HSE06+BSE predicts that YAlO3 [R-3c] (+1.2% biaxial strain in the (0001) plane) has a BSE refractive index at 589 nm of 2.083. As measured, unstrained YAlO3 (Pnma) has a refractive index of 1.95 (298 K, Ce-activated).
HSE06+BSE gives cubic magnesium telluride [#216] (+1.6% equibiaxial strain in (001)) a BSE refractive index at 589 nm of 2.787.
HSE06+BSE predicts that monoclinic ordered Rb0.25K0.5Na0.25Br [#10] (+3% equibiaxial strain in (001)) has a BSE refractive index at 589 nm of 1.823.
HSE06+BSE gives orthorhombic CN [#58] (-4.5% equibiaxial strain in (010)) a BSE refractive index at 589 nm of 2.292. Measurements on CN (Pbca) find a refractive index of 1.462 (film, at 670 nm, 100 K, two-laser interferometry).
HSE06+BSE predicts that Mg2SnSiN4 [I-42m] (-1.5% uniaxial strain along [100]) has a BSE refractive index at 589 nm of 2.326.
HSE06+BSE predicts that cubic aluminum nitride [#225] (+1.2% equibiaxial strain in (001)) has a BSE refractive index at 589 nm of 2.376. Measurements on unstrained AlN (P63mc) find a refractive index of 2.15 (at 413.3 nm).
HSE06+BSE gives orthorhombic ordered Mg0.5Zn0.5O [#31] a BSE refractive index at 589 nm of 1.936.
HSE06+BSE predicts that triclinic SiGeN2O [#1] has a BSE refractive index at 589 nm of 2.005.
HSE06+BSE gives monoclinic YScGe2O7 [#5] a BSE refractive index at 589 nm of 1.973.
HSE06+BSE predicts that tetragonal TaNO [#109] (-1.5% equibiaxial strain in (001)) has a BSE refractive index at 589 nm of 2.788.
HSE06+BSE gives monoclinic sodium thallium indium bromide (Na2TlInBr4) [#10] a BSE refractive index at 589 nm of 2.308.
HSE06+BSE gives cubic barium thallium tantalum oxide (Ba2TlTaO6) [#225] a BSE refractive index at 589 nm of 2.368.